[GGA-PBE] ordered Pb₂ZnSe₀.₅Te₂.₅ (Pm), uniaxially strained by -1% along [100]: mean atomic volume = 34 A^3/atom
[MACE-MPA-0 (machine-learned potential)] ordered TiSi₀.₅Ge₀.₅ (Pmmm), uniaxially strained by -1% along [001]: energy difference ΔE with respect to the unstrained lattice = 0.372 meV per atom, tension-positive uniaxial stress = -0.752 GPa
[PBE+D3(BJ)] In₃As₂Sb (I-4m2): mean atomic volume = 30 A^3/atom
[vdW-DF-C09] SnCdZn₂O₄ (Pm): electron band mass = 0.51 m_e
[LDA] Co₂NiSi₆ (I4/mmm), -1.2% biaxial strain parallel to (001): theoretical bandgap = 0.0 eV
[GGA-PBEsol] Bi4OSe5, sheet (remark: doubtful): EA = 4.8 eV
[revTPSS] rock-salt TiC (Fm-3m) (remark: without LO-TO splitting): ω_max(Γ) = 554 cm-1
[PET-MAD-S 1.6 (machine-learned potential)] TaN (P6₃/mmc): mean atomic volume = 11 A^3/atom [experimental value: volume = 9.89 Å³/atom (diffraction)]